DFT results

[HSE06+D3(BJ)] WVSe3Te (P3m1), on the lattice of WMoSe3Te: calculated band gap = 0.0 eV
[PBEsol+DMFT] NaNiO2 (P21/c), +3% shear strain between [100] and [010]: calculated band gap = 0.0 eV
[optB88-vdW] HgCdSe2 (Cm), under an applied pressure of 4 GPa: calculated band gap = 0.0 eV
[r2SCAN meta-GGA] FrRb2Ag3Bi2 (R-3m): calculated band gap = 1.3 eV
[r²SCAN0] cubic boron monoarsenide (F-43m), shear strain of +2.25% between the [110] and [001] directions: calculated band gap = 2.5 eV; vs expt.: unstrained BAs (cubic (zinc blende), F-43m): band gap = 1.82 eV (single crystal, 300 K, UV-visible absorption)
[LAK] Ni3Pd (Pm-3m), on the lattice of Ni3Fe: calculated band gap = 0.0 eV
[DFT (PBEsol)] tetragonal barium dioxide, uniaxial strain ∥ [001]: +1.5%, transverse dimensions constant: calculated band gap = 2.1 eV
[revPBE0] potassium bismuth disulfide (P-3m1): calculated band gap = 2.6 eV; vs expt.: KBiS2 (R-3m): band gap = 1.55 eV (powder, diffuse reflectance)
[rev-vdW-DF2] Nb3S5Te (Cm): calculated band gap = 0.0 eV
[HSE06 hybrid DFT] BaAg2Sn2 (I4/mmm), -1.5% isotropic strain within the (100) plane: calculated band gap = 0.0 eV
[HISS] Ta2HfC2Si (I4mm), in the Ta2NbC2Si lattice: calculated band gap = 0.0 eV
[HSE06 hybrid DFT] strontium metatantalate (P-31m): calculated band gap = 6.0 eV; vs expt.: SrTa2O6 (phase not stated): band gap = 4.4 eV (powder)